quaternary Heusler RuFeCoSi: calculated and measured properties

Lattice constant a: calculated: DFT (LDA) 5.664 Å; DFT-PBEsol 5.711 Å | experiment: 5.77 Å (powder X-ray diffraction)
Net moment: calculated: DFT-PBEsol 1.111 μB/atom; DFT-r2SCAN 1.248 μB/atom; revPBE 1.137 μB/atom; WC 1.128 μB/atom; DFT (LDA) 1.062 μB/atom; DFT-PBE 1.169 μB/atom; r2SCAN+rVV10 1.248 μB/atom | experiment: 1.2 μB (saturation moment per atom, 5 K, isothermal magnetisation)